Calculated properties

- orthorhombic Pb$_3$O$_4$ [Pbam, no. 55], biaxially strained by -0.5% in the (001) plane: r2SCAN meta-GGA mean atomic volume 16.9 Å³/atom; vs experiment: unstrained Pb3O4 (P42/mbc): volume 18.20 Å³/atom (293 K, diffraction)
- cubic Nb$_6$AlSn [Pm-3, no. 200]: HSE06 hybrid DFT mean atomic volume 17.7 Å³/atom
- cubic Co$_2$GaGe [Fm-3m, no. 225]: BEEF-vdW single-crystal elastic constant C12 123.0 GPa, single-crystal elastic constant C44 46.04 GPa, maximum atom-resolved spin moment 0.674 μB, ν (Hill average) 0.360, polycrystalline longitudinal elastic wave velocity v$_l$ 5.052 km s⁻¹, shear sound speed (polycrystalline) 2.362 km s⁻¹
- tetragonal SrHg$_2$Ga$_2$ [P4/nmm, no. 129]: revTPSS calculated band gap E$_g$ 0.00 eV
- zinc-blende GaSb [F-43m], -2.4% biaxial strain in the (001) plane, other dimensions held: r2SCAN meta-GGA average nearest-neighbour interatomic distance 2.613 Å, shortest bond length from Ga to its first coordination sphere 2.613 Å, longest Ga bond length in the first coordination shell 2.613 Å
- tetragonal CoPt$_2$Cu$_5$ [I4/mmm, no. 139], lattice parameters set to CoPt$_2$Ni$_5$ values: DFT (PBEsol) (remark: doubtful) DOS spin polarization near E$_F$ -52.77 %
- tetragonal LaNiRuAl$_2$ [P4/nmm, no. 129]: PET-OMat-S (machine-learned potential) (remark: without LO-TO splitting) top zone-centre optical mode 344 cm^-1
- orthorhombic WMoIrRh [Pmmm, no. 47]: OFR2 density of states within about 0.2 eV of the Fermi energy 0.454 states/eV per atom, Fermi velocity averaged over the Fermi surface 7.263 10⁵ m/s